With HSE06, we obtain for In₂WO₆ (space group P321) a formation energy of -1.8 eV/atom.

With r²SCAN, we obtain for Cr11Se18 (space group P2/m) a mean atomic volume of 23 Å3/atom.

With HSE06, we obtain for Sr4As2Se (space group I-42d) a calculated smallest direct band-gap energy E_g,dir of 2.13 eV and a calculated band-gap energy (incl. SOC) of 2.04 eV.

Calculations on Zn₂GaO₂(BO₃) (space group Pbam) (ion: Mn2+) with a hybrid's calculation of manganese's light (HSE06 ΔSCF on r2SCAN+U's structure, scaled to measurement) yield a luminescence energy of divalent manganese of 1.62 eV.

Calculations on NaSrP (space group P-62m) with r2SCAN+rVV10 yield an incompressibility of 42 GPa.

With r²SCAN, we obtain for a (20-21)-oriented Zr₃Ir₃SiB₂ surface (space group P-62m) a surface energy of 2.2 J/m^2.

Calculations on CaRhO₃ (space group I4/m) with r²SCAN yield a mean atomic volume of 12 Å3/atom.

Calculations on GaAl₄As₅ (space group Cmc2₁) with r2SCAN+rVV10 yield a mass per unit volume of 4.04 g/cm³, an energy relative to the most stable decomposition products of 6 meV per atom and a cohesive energy of the solid of 3.90 eV/atom.